Simulation summary

We ran rVV10 on C4HN5 (P21/c) (+0.8% biaxial strain in the (010) plane) and found that its average volume per atom is 12 Å3/atom. In the lab, unstrained C4HN5 (P21/c) shows a volume of 12.72 Å³/atom (200 K, diffraction).

We ran PBEsol on alpha-WSnO4 and found that its average volume per atom is 14 Å3/atom. Measurements on it find a volume of 13.65 Å³/atom (diffraction).

When cubic Mg6TiS8 (#225) is calculated with PBEsol, the average volume per atom is 18 Å3/atom.

We ran HSE06+D3(BJ) on orthorhombic C3H3IO2 (#64) and found that its average volume per atom is 13 Å3/atom. In experiments on it, the volume is 13.97 Å³/atom (213 K, diffraction).